1. ordered Cd0.25Zn0.75S [I-42m, tetragonal]: r²SCANh calculated smallest direct gap 2.904 eV; vs measured: Cd0.25Zn0.75S (alloy, P63mc): band gap = 3.2 eV (film, optical absorption)
2. half-Heusler YNiBi: optB88-vdW calculated smallest direct gap 0.614 eV
3. Cu6Si2O7 [C2/m, monoclinic]: sX-LDA calculated smallest direct gap 1.884 eV
4. Sn2HfS6 (tin hafnium sulfide), two-dimensional structure, cell parameters taken from Sn2PtS6: HSE06 hybrid DFT calculated smallest direct gap 2.481 eV
5. Cs2InBiI6 (cesium indium bismuth iodide) [Fm-3m, cubic], (111) in-plane biaxial strain of +3%, no out-of-plane cell relaxation: HLE16 calculated smallest direct gap 1.586 eV
6. Ag2PdO2 [Immm], +1% biaxial strain in the (010) plane: HSE06 hybrid DFT calculated smallest direct gap 2.310 eV
7. Ba2ScBiTi2O9 [Cmmm]: TASK calculated smallest direct gap 3.307 eV
8. Ag4SiGeS6 [P1, triclinic], uniaxial [100] strain of -2%: r2SCAN meta-GGA calculated smallest direct gap 1.366 eV
9. Li2V2Se3S [P3m1, trigonal], cell parameters taken from Li2Nb2Se3S: HSE06 hybrid DFT calculated smallest direct gap 0.234 eV
10. Mg2BeCd2HgTe6 [Pm, monoclinic]: PBE0 calculated smallest direct gap 2.572 eV
11. MgCd2Hg2Se5 (magnesium cadmium mercury selenide) [I-4m2, tetragonal]: HSE06 hybrid DFT calculated smallest direct gap 0.970 eV
12. Ga5Al3As8 [R3m], R3m order with 25% unlike pairs: WC calculated smallest direct gap 0.827 eV
13. BeO [Fm-3m]: GW (G0W0 from PBE) calculated smallest direct gap 11.20 eV; vs measured: BeO (P63mc): band gap = 10.6 eV
14. C5H5FBrN [P21/m, monoclinic], at 6 GPa: DD-r²SCANH calculated smallest direct gap 4.354 eV
15. GaAl5P5As [P3m1]: sX-LDA calculated smallest direct gap 2.312 eV, m_h* (harmonic average over directions) 0.368 mₑ
16. PtSi2O4 [P21/c, monoclinic], [100] axis strained by -3%, remaining dimensions unchanged: r²SCAN+rVV10 calculated smallest direct gap 1.211 eV
17. AuGaGeSe4 [I-4, tetragonal]: HSE06 hybrid DFT calculated smallest direct gap 1.645 eV, m_h* (harmonic average over directions) 0.301 mₑ
18. Bi2TeO6 [Cmce, orthorhombic], at 3 GPa: r2SCAN meta-GGA calculated smallest direct gap 2.106 eV
19. Na5HF4 [C2/m, monoclinic], (010) in-plane biaxial strain of +1%, no out-of-plane cell relaxation: HSE06 hybrid DFT calculated smallest direct gap 6.648 eV, strain-induced change in total energy 0.579 meV atom⁻¹, average in-plane stress (tensile positive) 1.013 GPa
20. C4H9N5 [C2/c, monoclinic]: DFT-LDA calculated smallest direct gap 5.055 eV
21. Pb2SbTaO6 [R-3], at 6 GPa: DFT-LDA calculated smallest direct gap 1.051 eV
22. Ca5MgTe5S [Cm, monoclinic], -0.75% biaxial strain parallel to (100): HSE06 hybrid DFT calculated smallest direct gap 2.909 eV, m_h* (harmonic average over directions) 0.400 mₑ, strain-induced change in total energy 0.882 meV atom⁻¹, average in-plane stress (tensile positive) -0.594 GPa
23. HfSi5N8 [I-4, tetragonal], +2% biaxial strain parallel to (001): GW (G0W0 from HSE06) calculated smallest direct gap 5.213 eV
24. CsPbBr3 [I4/mcm]: DFT-LDA calculated smallest direct gap 1.521 eV
25. La4Sc3InO12 (lanthanum scandium indium oxide) [P-1, triclinic]: mBEEF calculated smallest direct gap 4.725 eV
26. ordered Cd0.8Mg0.2O [I4/m, tetragonal]: r2SCAN meta-GGA calculated smallest direct gap 1.641 eV
27. BeMg3S2Se2 [R3m, rhombohedral], -1.5% biaxial strain parallel to (10-10): TASK calculated smallest direct gap 4.492 eV
28. Hg3Be2S5 (mercury beryllium sulfide) [R3m, rhombohedral], uniaxial [0001] strain of -2%: HSE06 hybrid DFT calculated smallest direct gap 1.202 eV
29. NiPt3S4 (nickel platinum sulfide) [Fmmm, orthorhombic]: N12-SX calculated smallest direct gap 1.350 eV
30. GeH3BCl5AsSi [P21/m, monoclinic], at 1 GPa: r²SCAN+rVV10 calculated smallest direct gap 3.010 eV
31. Ga5NP4 [Imm2, orthorhombic]: HSE06 hybrid DFT calculated smallest direct gap 1.174 eV
32. SbAsTe3 [C2/m]: r²SCAN+rVV10 calculated smallest direct gap 0.428 eV